compound, symmetry, system, observed, method, remark, result
Co2AgNi2Al5, Amm2, -, -, PET-OMat-S (machine-learned potential), without LO-TO splitting, maximum zone-center phonon frequency (no LO-TO splitting) 378 cm^-1
MnCoSi, #107, same cell size and shape as MnCoGe, -, PBEsol, -, average nearest-neighbor distance ⟨d_NN⟩ 2.407 angstrom; ⟨d⟩ from the Si site to its 14 NNs 2.622 angstrom
Cr3Ir, Pm-3n, -1.5% biaxial strain in the (001) plane, -, PET-OMat-S (machine-learned potential), -, "E_strain 8.262 meV/atom; average in-plane normal stress (+ tensile, − compressive) -7.167 GPa"
CaLa2O4, Fd-3m, -, -, r2SCAN, -, electron effective mass m* 0.89 m₀
Cd3CaO4, #65, "under biaxial strain of +1% in the (001) plane, other dimensions fixed", -, MS-B86bl, -, calculated lowest direct bandgap 0.268 eV
Hg2SnSiAs4, #40, -, -, PET-OMAD-S (machine-learned potential), -, highest Gamma-point phonon wavenumber of the calculated cell 351.9 cm^-1; energy relative to the ordered I-4 structure 75.95 meV/atom
Fe2Pd3Ni3, #47, -1% isotropic strain within the (001) plane, -, vdW-DF, -, calculated band gap E_g 0.00 eV
PbLaPSe, R3m, -, -, MACE-MPA-0+D3(BJ) (machine-learned potential), -, modulus of rigidity (Hill average) 25.53 GPa; VRH-averaged elastic modulus E 65.32 GPa; elastic stiffness c11 89.27 GPa; elastic stiffness c12 27.55 GPa; elastic stiffness c13 36.64 GPa; elastic stiffness c33 66.07 GPa
Zr3Pt2NiGe3, #156, -, -, HSE06, -, calculated lowest direct bandgap 1.805 eV; directionally averaged hole effective mass (harmonic mean) 0.425 m₀
MnP-type palladium monosilicide, -, -, volume 14.65 Å³/atom (diffraction), rev-vdW-DF2, -, cell volume per atom 14.9 Å^3/atom
Ti4PbSiN2, #187, -, -, PBEsol, -, density of states within about 0.2 eV of the Fermi energy 0.661 states/eV per atom; modulus of rigidity (Hill average) 81.09 GPa; VRH-averaged elastic modulus E 208.2 GPa; elastic stiffness c11 248.5 GPa; elastic stiffness c12 109.3 GPa; elastic stiffness c13 114.8 GPa
LaCu5, #216, -, "LaCu5 (Haucke compound, P6/mmm): Debye temperature 258.9 K (polycrystal, calorimetric, low-temperature calorimetry)", PBEsol, -, polycrystalline Poisson's ratio ν (Hill average) 0.371; longitudinal wave speed c_L in a polycrystal 4.290 km s⁻¹; aggregate shear-wave velocity V_S 1.945 km s⁻¹; Debye temperature derived from elastic moduli 266.0 K
ordered Ba0.8Ca0.2O, #87, -, -, MACE-MPA-0 (machine-learned potential), -, elastic stiffness c44 34.95 GPa; polycrystalline Poisson's ratio ν (Hill average) 0.262; longitudinal wave speed c_L in a polycrystal 4.600 km s⁻¹; aggregate shear-wave velocity V_S 2.612 km s⁻¹; Debye temperature derived from elastic moduli 316.9 K
GaAl5P6, #157, "uniaxial ε_[11-20] = +1%, ε_⊥ = 0", -, HSE06@PBE, -, calculated lowest direct bandgap 2.908 eV
C2H5F6N2As, #14, -, -, PET-MAD-S 1.6+D3(BJ) (machine-learned potential), without LO-TO splitting, maximum zone-center phonon frequency (no LO-TO splitting) 3413 cm^-1
Hf3PAs, #63, -, -, r2SCAN, -, density of states within about 0.2 eV of the Fermi energy 0.382 states/eV per atom; modulus of rigidity (Hill average) 53.45 GPa; VRH-averaged elastic modulus E 142.2 GPa; polycrystalline Poisson's ratio ν (Hill average) 0.330; longitudinal wave speed c_L in a polycrystal 4.382 km s⁻¹; aggregate shear-wave velocity V_S 2.207 km s⁻¹
americium oxychloride (AmOCl), #129, +0.75% axial strain in the [110] direction, -, mBEEF, -, maximum atom-resolved spin moment 6.140 μ_B
Ba2SrIn2As4, C2/m, -, -, TASK, -, calculated lowest direct bandgap 0.954 eV
ordered Sn0.4Ge0.6Se, #71, +1.5% isotropic strain within the (001) plane, -, PET-MAD-S 1.6 (machine-learned potential), -, "E_strain 3.277 meV/atom; average in-plane normal stress (+ tensile, − compressive) 1.450 GPa"
HfTi2Fe3Ir3Ga3, Imm2, -, -, HSE06, -, formation energy per atom -0.57 eV/atom
α-lead(II) oxide, -, +2% axial strain in the [110] direction, -, r²SCAN+rVV10, -, E_strain 3.016 meV/atom; uniaxial stress (tension positive) 2.425 GPa
TiCrIrZn, #216, -1% axial strain in the [001] direction, -, PET-OMat-S (machine-learned potential), -, E_strain 0.650 meV/atom; uniaxial stress (tension positive) -1.452 GPa
Cu2ZnSi2, C2/m, -, -, r2SCAN, -, cell volume per atom 14.6 Å^3/atom
TiTaPt2AlCu3, #25, -, -, r2SCAN, -, formation energy per atom -0.39 eV/atom